DFT results

crystal; symmetry; system; functional; result; experiment
ordered Sc0.5In0.5N; R-3m; Ti substituting for Sc (Ti_Sc), site fraction 1/7; PBEsol; "unit-cell edge length a 3.232 Å; lattice constant c 15.62 Å; doped-site bond distance d_avg, averaged over the 6 nearest neighbours 2.172 Å; per-atom volume change ΔV/V0 -0.888 %"; -
monoclinic TaLaO4; -; -; PBEsol; "unit-cell edge length a 7.624 Å; unit cell dimension b 5.533 Å; lattice constant c 7.789 Å; density 7.908 g cm⁻³; average distance from each atom to its closest neighbor 2.029 Å; lattice angle β of the conventional cell 101.1 °"; a = 7.701, b = 5.561 Å (monoclinic P21/c, ceramic, powder XRD, on the paper's own axes)
Cu5Ni2; C2/m; -; PBEsol; "unit-cell edge length a 8.273 Å; unit cell dimension b 2.496 Å; lattice constant c 7.481 Å; density 9.399 g cm⁻³; average distance from each atom to its closest neighbor 2.478 Å; lattice angle β of the conventional cell 95.68 °"; -
rock-salt ZrN; -; F substituting for N (F_N), site fraction 1/16; r2SCAN; "unit-cell edge length a 4.606 Å; doped-site bond distance d_avg, averaged over the 6 nearest neighbours 2.490 Å; per-atom volume change ΔV/V0 1.216 %"; -
BiSbTe3; R3m; -; PBE+D3(BJ); "unit-cell edge length a 4.321 Å; lattice constant c 30.00 Å; density 7.328 g cm⁻³; average distance from each atom to its closest neighbor 3.058 Å; average interlayer distance d 10.00 Å"; -
Al2Ga4InSb7; P1; Ge substituting for Al (Ge_Al) (site 2 of 2), site fraction 1/4; PBE; "unit-cell edge length a 4.460 Å; unit cell dimension b 7.698 Å; lattice constant c 13.34 Å; doped-site bond distance d_avg, averaged over the 4 nearest neighbours 2.753 Å; per-atom volume change ΔV/V0 1.062 %"; -
Ta2LuYO8; C2; -; LDA; "unit-cell edge length a 6.862 Å; unit cell dimension b 10.72 Å; lattice constant c 4.999 Å; density 8.986 g cm⁻³; average distance from each atom to its closest neighbor 1.955 Å; average distance d_avg from Lu to the 8 nearest atoms 2.295 Å"; -
Sc2O2Se; I4/mmm; -; PBE; "unit-cell edge length a 3.629 Å; lattice constant c 11.40 Å"; -
AlIn2N3; Cmc21; -; PBE; "unit-cell edge length a 10.28 Å; unit cell dimension b 5.918 Å; lattice constant c 5.496 Å; density 5.933 g cm⁻³; average distance from each atom to its closest neighbor 1.998 Å; shortest interatomic distance 1.907 Å"; -
Ti2Ta3C5; C2/m; -; PBEsol; "unit-cell edge length a 10.29 Å; unit cell dimension b 3.108 Å; lattice constant c 7.606 Å"; -
matlockite-type PbFBr; -; -; rev-vdW-DF2; "unit-cell edge length a 4.188 Å; lattice constant c 7.621 Å; density 7.603 g cm⁻³; average distance from each atom to its closest neighbor 2.773 Å; average interlayer distance d 7.621 Å"; a = 4.18, c = 7.59 Å
thortveitite-type Cd2As2O7; C2/m; Cl substituting for O (Cl_O) (site 2 of 3), site fraction 1/21; PBE; "unit-cell edge length a 7.267 Å; unit cell dimension b 8.996 Å; lattice constant c 5.141 Å; doped-site bond distance d_avg, averaged over the 2 nearest neighbours 2.862 Å; per-atom volume change ΔV/V0 3.529 %"; -